Compound & Symmetry & Case & Functional & Remark & Result & expt. \\
\hline
distrontium copper trioxide (Sr$_2$CuO$_3$) & Immm & at the lattice parameters of Sr$_2$PdO$_3$ & GGA-PBE & - & calculated band gap 0.00 eV & unstrained Sr2CuO3 (Immm): optical gap = 1.5 eV (roughly, the absorption edge, at an unstated temperature) \\
T2-MgAl$_2$C$_2$ & - & - & PW91 & - & calculated band gap 1.76 eV & - \\
TiAgIrAl & F-43m & - & DFT-LDA & - & formation energy -0.52 eV/atom & - \\
rock-salt sodium bromide & - & - & GGA-PBEsol & - & volume 26.1 Å³/atom & volume = 26.65 Å³/atom (305 K, diffraction) \\
molybdenum dihydride (MoH$_2$) & Fm-3m & - & GGA-PBE & - & bulk modulus 210 GPa & - \\
InAlP$_2$ & P3m1 & ε$_{biax}$ = -3% in the (0001) plane & SCAN & - & electron effective mass 0.35 m_e & - \\
RuNiGe$_2$ & P4/mmm & - & PET-OMat-S (machine-learned potential) & - & volume 13.5 Å³/atom & - \\
MgSnP & P4/nmm & - & GGA-PBEsol & - & bulk modulus 59 GPa & - \\
PdCu$_2$Sn & P-6m2 & - & GGA-PBEsol & doubtful: the cell is unstable against strain in DFT & elastic constant C11 107.3 GPa; elastic constant C12 150.2 GPa; elastic constant C13 92.62 GPa; elastic constant C33 167.6 GPa; elastic constant C44 28.35 GPa & - \\
SrMg2Sb2 & P-3m1 & - & WC & - & calculated smallest direct gap 1.532 eV & - \\
LiNbO3-type lithium osmate & R3c & - & PET-OMAD-S (machine-learned potential) & - & shear modulus (Hill average) 77.91 GPa; Young's modulus (Hill average) 200.5 GPa; elastic constant C11 257.1 GPa; elastic constant C12 75.25 GPa; elastic constant C13 128.2 GPa; elastic constant C33 238.1 GPa & - \\
GeSSe & P3m1 & - & PET-OMat-S+D3(BJ) (machine-learned potential) & - & formation energy -0.24 eV/atom & - \\
wurtzite ZnS & P63mc & - & GW (G₀W₀@PBE) & - & calculated smallest direct gap 3.450 eV & band gap = 3.91 eV (2H, 2 K, gap at Gamma) \\
Hf$_2$ZrC$_3$ & I4/mmm & - & GGA-PBEsol & - & bulk modulus 249 GPa & - \\
cubic perovskite CsHgF3 & Pm-3m & at 10 GPa & GGA-PBE & doubtful & hole mass (harmonic mean over directions) 0.842 m_e & - \\
HfTi$_2$CN$_2$ & P3m1 & - & r2SCAN meta-GGA & - & formation energy -1.64 eV/atom & - \\
defect chalcopyrite zinc aluminum selenide & - & at the lattice parameters of CdAl$_2$Se$_4$ & PET-OMAD-S (machine-learned potential) & - & shear modulus (Hill average) 24.03 GPa; Young's modulus (Hill average) 57.22 GPa; elastic constant C11 52.74 GPa; elastic constant C12 17.13 GPa; elastic constant C13 21.69 GPa; elastic constant C33 51.03 GPa & - \\
B$_3$N$_2$As & I-4m2 & uniaxial [100] strain of -1% & PET-MAD-S 1.6+D3(BJ) (machine-learned potential) & - & mean lattice thermal conductivity at 300 K 51.21 W/(m K); lattice thermal conductivity across the c axis at 300 K 64.26 W/(m K); mean lattice thermal conductivity at 300 K with a single isotope of each element 53.17 W/(m K) & - \\
CaPd$_2$P$_2$ & I4/mmm & - & GGA-PBEsol & - & density of states within about 0.2 eV of the Fermi level 0.362 states/eV per atom; shear modulus (Hill average) 52.59 GPa; Young's modulus (Hill average) 138.8 GPa; elastic constant C11 198.0 GPa; elastic constant C12 64.74 GPa; elastic constant C13 105.1 GPa & - \\
rock-salt tantalum(IV) carbide & - & - & GGA-PBEsol & - & resistivity at 300 K 15.0 μΩ cm & resistivity = 30 μΩ cm (fcc, 293 K) \\
VTaCP & P-6m2 & - & GGA-PBEsol & - & density 7.538 g/cm³; mean distance to the nearest neighbour 2.203 Å; lattice constant a 3.984 Å; lattice constant c 4.406 Å; mean distance from the P site to its 5 nearest neighbours 2.261 Å & - \\
D022 titanium trialuminide & - & pressure: 3 GPa & GGA-PBE & - & density of states within about 0.2 eV of the Fermi level 0.430 states/eV per atom; mean Fermi velocity 4.651 10⁵ m/s & - \\
CoRuAl2 & P4/mmm & 1 + 1 superlattice & PET-OMat-S (machine-learned potential) & - & volume 12.7 Å³/atom & - \\
antifluorite sodium monosulfide & - & - & DFT-LDA & - & calculated band gap 2.53 eV & - \\
Y$_3$PbC & Pm-3m & - & SCAN & - & density of states within about 0.2 eV of the Fermi level 0.436 states/eV per atom & - \\
TaRuRhAl & P4mm & - & LDA (VWN) & - & density of states within about 0.2 eV of the Fermi level 0.603 states/eV per atom; mean Fermi velocity 4.320 10⁵ m/s & - \\
ζ′-Au$_5$Sn & - & uniaxial [0001] strain of +0.8% & GGA-PBEsol & - & density of states within about 0.2 eV of the Fermi level 0.249 states/eV per atom; Drude plasma energy (mean over directions) 6.121 eV; Drude plasma energy (in the basal plane) 6.500 eV; Drude plasma energy (along c) 5.280 eV; resistivity times mean free path, ρλ (mean over directions) 13.08 10⁻¹⁶ Ω m²; resistivity times mean free path, ρλ (in the basal plane) 11.47 10⁻¹⁶ Ω m² & - \\
gallium monophosphide (GaP) & - & - & B3LYP & - & calculated band gap 2.87 eV & band gap = 2.24 eV (p-type) \\
lithium iodate (LiIO$_3$) & P6$_3$ & - & PET-OMAD-S (machine-learned potential) & - & shear modulus (Hill average) 30.26 GPa; Young's modulus (Hill average) 72.01 GPa; elastic constant C11 91.44 GPa; elastic constant C12 38.14 GPa; elastic constant C13 11.77 GPa; elastic constant C33 59.20 GPa & shear modulus = 22.53 GPa (hexagonal, 298 K, Hill average of single-crystal elastic constants), Young's modulus = 55 GPa, C11 = 82.5 GPa (α, single crystal), C12 = 39 GPa (α, hexagonal, single crystal, 293 K, ultrasonic), C13 = 20.8 GPa (α, single crystal, constant electric field), C33 = 55.9 GPa (α, single crystal, constant electric field) \\
Pt & Fm-3m & +3% biaxial strain in the (001) plane, other dimensions held & GGA-PBEsol & - & density of states within about 0.2 eV of the Fermi level 1.933 states/eV per atom; mean Fermi velocity 3.941 10⁵ m/s; Drude plasma energy (mean over directions) 8.338 eV; Drude plasma energy (in the basal plane) 8.327 eV; Drude plasma energy (along c) 8.361 eV; resistivity times mean free path, ρλ (mean over directions) 3.649 10⁻¹⁶ Ω m² & unstrained Pt (fcc, Fm-3m): plasma energy = 5.15 eV (optical) \\
HfWN & P3m1 & - & SevenNet-0 (machine-learned potential) & without LO-TO splitting & highest zone-center phonon 501 cm-1 & - \\
wolfram (W) & - & - & CHGNet 0.3.0 (machine-learned potential) & - & volume 16.2 Å³/atom & volume = 15.85 Å³/atom (diffraction) \\